Q: What does B3LYP give for W10O29 (P2/m)?
A: The energy of formation is -2.33 eV/atom.
In experiments on W10O29 (P2/m), the formation enthalpy is -16200 kJ/mol for W20O58 (monoclinic).

Task: estimate the PET-OMat (a learned potential that was trained on PBE), at its own relaxed structure and not DFT's result for SmRh2 (Fd-3m).
Answer: energy of formation -0.69 eV/atom
Experiment gives it a formation enthalpy of -197 kJ/mol, or -0.679 eV per atom (by direct synthesis calorimetry).

Task: estimate the r²SCAN+U result for Mo3Ni2O8 (No. 186).
Answer: energy of formation -1.67 eV/atom

Task: estimate the HSE06 with spin-orbit coupling result for demicheleite-(I) (BiSI) (No. 62) (on the r2SCAN+rVV10 structure).
Answer: calculated least direct gap 1.70 eV
In the lab, it shows a smallest direct gap of 1.63 eV (room-temperature photoluminescence peak).

Q: What does HSEsol give for skutterudite IrAs3?
A: The energy of formation is -0.61 eV/atom.

Task: estimate the rVV10 result for MnB4 (P21/c).
Answer: energy of formation -0.25 eV/atom

Task: estimate the PBE+U result for delafossite CrPdO2.
Answer: energy of formation -1.66 eV/atom

Q: What does rev-vdW-DF2 give for Th2S3 (No. 62)?
A: The net moment is 0.00 μB/atom.

Q: What does MACE-MPA-0 (a learned potential that was trained on PBE), at its own relaxed structure and not DFT's give for alpha-SeO2?
A: The volume is 16.0 Å³/atom.
In experiments on it, the volume is 14.75 Å³/atom (286 K, diffraction).

Task: estimate the PBE0 result for hcp Ru (P63/mmc).
Answer: volume 13.2 Å³/atom
Experiment gives Ru (P63/mmc) a volume of 13.55 Å³/atom (diffraction).

Q: What does HSE06+D3 give for WNiBa2O6 (No. 225)?
A: The energy of formation is -2.60 eV/atom.

Q: What does r²SCAN+rVV10 give for SbO2 (No. 33)?
A: The lattice constant a is 5.431 Å, the lattice constant b is 4.813 Å and the lattice constant c is 11.801 Å.
Measurements on it find a = 5.436, b = 4.81, c = 11.76 Å (diffraction, on the paper's own axes).

Task: estimate the r2SCAN result for CsTa3O12Se2 (No. 164).
Answer: cohesive energy 5.83 eV per atom

Task: estimate the r²SCAN+D3 result for Gd-211 (CuGd2BaO5).
Answer: lattice constant a 12.240 Å, lattice constant b 5.703 Å and lattice constant c 7.197 Å
As measured, it has a = 12.321, b = 5.724, c = 7.226 Å (diffraction, on the paper's own axes).

Task: estimate the MS2 result for FeB-type YNi (Pnma).
Answer: volume 19.8 Å³/atom
In the lab, it shows a volume of 20.34 Å³/atom (diffraction).

Q: What does rev-vdW-DF2 give for lakargiite (ZrCaO3)?
A: The isotropic shear modulus is 89.5 GPa, the isotropic Young's modulus is 226 GPa, the isotropic Poisson's ratio is 0.260, the elastic constant C11 is 299 GPa, the elastic constant C12 is 87.2 GPa and the elastic constant C13 is 114 GPa.
Experimentally, it has a Young's modulus of 180 GPa (ceramic).